Computed values

LiCl [F-43m] by DFT (PBE) (remark: without LO-TO splitting) -> top optical phonon 306 cm-1; vs experiment: LiCl (Fm-3m): highest zone-centre phonon = 201 cm⁻¹ (film, far-infrared transmission)
GaVS2Se2 [Pm], +2.4% shear strain between [001] and [010] by DFT-LDA -> calculated band gap 0.0 eV
Li2MgSn [Fm-3m] by MS2 -> volume 18 Å³/atom
Ba2ZrPbO6 [P4/mmm], on the lattice of Ba2ZrTiO6 by DFT (PBE) -> mean distance to the nearest neighbour 2.221 Å, mean distance from the Pb site to its 6 nearest neighbours 2.079 Å
TiNb3CN3 [P4/mmm], (001) plane strained biaxially by +2%, remaining dimensions unchanged by r2SCAN meta-GGA (remark: doubtful) -> energy relative to the unstrained cell 17.91 meV/atom
HfN [P63/mmc], started as NiAs type by PET-MAD-S 1.6 (machine-learned potential) -> volume 12 Å³/atom; vs experiment: HfN (Fm-3m): volume = 11.53 Å³/atom (diffraction)
BiAlO3 [R-3] by MACE-MPA-0+D3(BJ) (machine-learned potential) (remark: doubtful: it relaxed to a cell whose proportions differ from the given one's by over 8%) -> energy of formation -2.3 eV/atom
AuSbPBr [P3m1], at 2 GPa by PBE+D3(BJ) -> density of states within about 0.2 eV of the Fermi level 0.376 states/eV per atom
B2 RuTi [Pm-3m] by MACE-MPA-0 (machine-learned potential) -> volume 15 Å³/atom; vs experiment: volume = 14.42 Å³/atom (diffraction)
Ag2TaNbO6 [R-3] by r2SCAN+rVV10 -> calculated smallest direct gap 1.952 eV
ordered Cd0.2Hg0.8S [R3m] by DFT (PBE) -> volume 27 Å³/atom
Ta2O5 [Pmmn], -1.5% uniaxial strain parallel to [010] by DFT (PBE) -> calculated band gap 2.3 eV; vs experiment: unstrained Ta2O5 (phase not stated): band gap = 3.9 eV
ordered Hf0.5Zr0.5O2 [P-4m2], biaxial ε∥ = +1.2%, (001) plane by DFT (PBE) -> volume 12 Å³/atom
CaZn2Cu3 [Cmmm], -1.5% uniaxial strain parallel to [100] by SCAN (remark: doubtful: the k-mesh, or the interpolation on it, may be too coarse) -> density of states within about 0.2 eV of the Fermi level 0.444 states/eV per atom
half-Heusler MnNiSb [F-43m] by DFT (PBEsol) (remark: without LO-TO splitting) -> top optical phonon 238 cm-1
GeSn2N4 [P21/m], -1% uniaxial strain parallel to [001] by DFT (PBEsol) -> energy relative to the unstrained cell 0.609 meV/atom, uniaxial stress, positive in tension -1.090 GPa